## (100)-oriented ordered Hf0.75Zr0.25N surface (space group Imm2, #44), 7.9 Å film
r2SCAN results
remark: doubtful: it includes the strain energy of another functional's geometry
surface energy: 2.63 J m-2

## Li2Pt3B (space group P4332)
LDA results
DOS near EF (about ±0.4 eV): 0.377 states/eV per atom

## Ga2InAs2Sb (space group Cm, #8), Si atom occupying a Ga lattice site, under -1% of biaxial strain in the (001) plane (on the ordered crystal's own axes), 1 in 10
PBE+D3 results
remark: doubtful: it includes the strain energy of another functional's geometry
substitution energy E_sub: 0.95 eV

## PtPdGeSi (space group Pmc21)
PBE results
lowest zone-center optical phonon frequency (negative if imaginary): 61.96 cm^-1

## (11-20)-oriented FeNi surface (space group P-6m2, #187), 7.4 Å film
RPBE results
work function φ: 3.68 eV

## (001)-oriented TiGeO4 surface (space group I41/a, #88), 5.1 Å film
LDA results
ionization energy: 7.61 eV

## Hf2ZrSTe3Se2 (space group Cm)
r2SCAN+D3(BJ) results
formation energy: -1.33 eV/atom

## Co3Ti3GeSi2 (space group P-6, #174), Ga atom occupying a Si lattice site (next to 3 Co and 6 Ti), 1 in 6
MACE-MPA-0 (machine-learned potential) results
substitution energy E_sub: 1.03 eV

## SnSiGe2 (space group R3m), (11-20) surface, 4.2 Å film, hydrogen-capped
PBE results
ionization energy: 5.01 eV

## hexagonal La2O3
PBE results
lattice parameter along the a axis: 3.943 Å
c lattice constant: 6.191 Å
observed: a = 3.93, c = 6.12 Å (powder X-ray diffraction)

## MoGeSi (space group I4mm, #107)
PBE results
DOS near EF (about ±0.2 eV): 0.112 states/eV per atom

## ordered Si0.5Sn0.5 (space group R-3m, #166)
PBEsol results
lattice parameter along the a axis: 4.240 Å
c lattice constant: 20.70 Å

## MoSiC2 (space group P63mc)
PBEsol results
bulk modulus K: 224 GPa

## (11-20)-oriented Cd2MgTe3 surface (space group P3m1, #156), 7.0 Å film
PBE results
CBM depth below vacuum: 3.69 eV

## HfTiO4 (space group C2/m), (001) surface, 12.9 Å film
r2SCAN results
CBM depth below vacuum: 3.39 eV

## AlGa3P4 (space group P-43m)
PBE+D3(BJ) results
ΔH_mix relative to AlP (F-43m) and GaP (F-43m): 2.685 meV/atom

## Li4TeSeO8 (space group Amm2, #38)
PBEsol results
ΔH_mix relative to Li2SeO4 (Cmcm) and Li2TeO4 (Cmcm): 6.568 meV/atom

## (100)-oriented β-Ga2O3 surface (space group C2/m, #12), 17.9 Å film
PBE results
remark: doubtful: it includes the strain energy of another functional's geometry
surface energy: 0.43 J m-2

## rutile SnO2 (space group P42/mnm), N substituting for O, under +3% of biaxial strain in the (001) plane, 12.5% N
r2SCAN results
calculated width of the largest electronic gap close to EF: 1.776 eV
calculated HOMO-LUMO gap: 1.776 eV
observed: SnO2 (P42/mnm): band gap 3.7 eV (n-type)

## ordered W0.75Mo0.25O3 (space group P4mm, #99), Ta atom occupying a W lattice site (site 3 of 3), 1 in 6
PBEsol results
lattice parameter along the a axis: 5.328 Å
c lattice constant: 7.911 Å
average distance from the dopant site to its 5 nearest neighbors: 1.927 Å
volume change per atom: 0.954 %

## NbGa3 (space group I4/mmm), (100) surface, 3.8 Å film
WC results
DOS near EF (about ±0.2 eV): 0.788 states/eV per atom

## ordered GaSb0.75P0.25 (space group P-43m, #215)
PBE results
ρ_calc: 5.096 g/cm3
average nearest-neighbour interatomic distance: 2.542 Å
lattice parameter along the a axis: 6.037 Å
mean bond length at the P site for 4-fold coordination: 2.468 Å
mean bond length at the Sb site for 4-fold coordination: 2.666 Å

## V2HfH4 (space group I41/a, #88)
PBE results
formation energy: -0.31 eV/atom

## YNaS2 (space group R-3m, #166), neutral interstitial Cu, 28-atom cell, from the pure elements
r2SCAN results
formation energy: 2.26 eV

## ThY3N4 (space group Pm-3m, #221)
r2SCAN results
formation energy: -1.91 eV/atom

## (11-20)-oriented hexagonal PdTe surface, 4.2 Å film
PBE results
calculated bandgap: 0.00 eV
observed: bulk PdTe (P63/mmc): band gap 0 eV (a metal, no gap)

## TiHf2C3 (space group Immm, #71)
PBE results
remark: doubtful: it includes the strain energy of another functional's geometry
formation energy: -0.91 eV/atom

## ferroelectric LiTaO3 (space group R3c)
PET-MAD-S 1.6 (machine-learned potential) results
G_VRH: 89.01 GPa
Young's modulus E in the Hill approximation: 216.4 GPa
elastic constant C11: 231.3 GPa
elastic constant C12: 49.09 GPa
elastic constant C13: 80.65 GPa
elastic constant C33: 267.2 GPa
observed: shear modulus 92.02 GPa (trigonal, 298 K, Hill average of single-crystal elastic constants), Young's modulus 200 GPa (approximate value), C11 229.8 GPa (single crystal), C12 47 GPa (trigonal, single crystal, constant electric field), C13 80 GPa (trigonal, single crystal, constant electric field), C33 279.8 GPa (trigonal, single crystal)

## Zr6CN3 (space group R3), neutral N vacancy (site 2 of 3), 30-atom cell
PBE results
DOS near EF (about ±0.4 eV): 0.609 states/eV per atom

## (100)-oriented SnHfO4 surface (space group C2/m, #12), 5.3 Å film
PBE results
surface energy: 1.16 J m-2

## Al2Ti, (001) slab, about 12 Å thick
WC results
N(EF): 0.382 states/eV per atom

## AlSb (space group P3m1, #156), under -0.75% of biaxial strain in the (0001) plane
SCAN results
calculated width of the largest electronic gap close to EF: 1.340 eV
calculated HOMO-LUMO gap: 1.340 eV
observed: unstrained AlSb (phase not stated): band gap 1.65 eV (77 K, indirect)